Calculated properties

trirutile Bi₂MgO₆, +2% biaxial strain parallel to (001) by r²SCANh → theoretical VBM–CBM gap 0.75 eV; vs measured: Bi2MgO6 (P42/mnm): optical gap = 1.8 eV (at an unstated temperature, on a degenerate n-type polycrystal)
Ta₅CN₄ (space group R-3m) by DFT (PBEsol) → formation enthalpy -1.01 eV/atom
nickel platinum silicide NiPt₃Si₈ (space group Pm-3m), +2.4% biaxial strain parallel to (110) by WC (remark: doubtful) → real part of the complex refractive index at 589 nm 3.546, extinction coefficient κ (λ = 589 nm) 2.132
Ti₂PSn (space group P6₃/mmc) by DFT-LDA → DOS near EF (about ±0.2 eV) 0.777 states/eV per atom, Hill-averaged shear modulus GH 56.39 GPa, Young's modulus (Voigt–Reuss–Hill average) 146.9 GPa, second-order elastic constant C11 164.5 GPa, second-order elastic constant C12 98.95 GPa, second-order elastic constant C13 100.2 GPa
Sn₃SeTe₂ (space group I4/mmm) by PET-OMAD-S (machine-learned potential) (remark: without LO-TO splitting) → top zone-centre optical mode 106 1/cm
strontium nickel silicide Sr₂Ni₄Si₃ (space group I-4m2) by PET-OMat-S (machine-learned potential) → minimum optical phonon frequency ω_min at the Γ point (imaginary modes negative) 80.56 1/cm
Mo-Ru-Al compound MoRu₂Al₆ (space group Fmmm), -0.5% biaxial strain parallel to (001) by r2SCAN meta-GGA → volume 14.1 Å³ per atom
CdAu₂GeSe₃Te (space group Cm) by DFT (PBEsol) → volume 26.6 Å³ per atom
C₂₂H₁₇N (space group C2) by HSE06+D3 → lattice parameter a 11.13 Å, b lattice parameter 11.66 Å, unit cell dimension c 5.903 Å, D_calc 1.282 g/cm^3, average nearest-neighbor distance 1.128 Å, conventional unit cell angle β 92.83 °
Al₅InAs₃Sb₃ (space group P3m1) by DFT (PBEsol) → directionally averaged hole effective mass (harmonic mean) 0.167 m₀, Hill-averaged shear modulus GH 30.99 GPa, Young's modulus (Voigt–Reuss–Hill average) 79.07 GPa, second-order elastic constant C11 105.0 GPa, second-order elastic constant C12 37.40 GPa
TlSrO₆Cl (space group P312) by DFT (PBEsol) (remark: doubtful: two programs disagree under PBEsol) → directionally averaged hole effective mass (harmonic mean) 5.195 m₀
Pt-Cu-Al compound PtCuAl₆ (space group P-6m2) by PET-OMat-S (machine-learned potential) → minimum optical phonon frequency ω_min at the Γ point (imaginary modes negative) -197.3 1/cm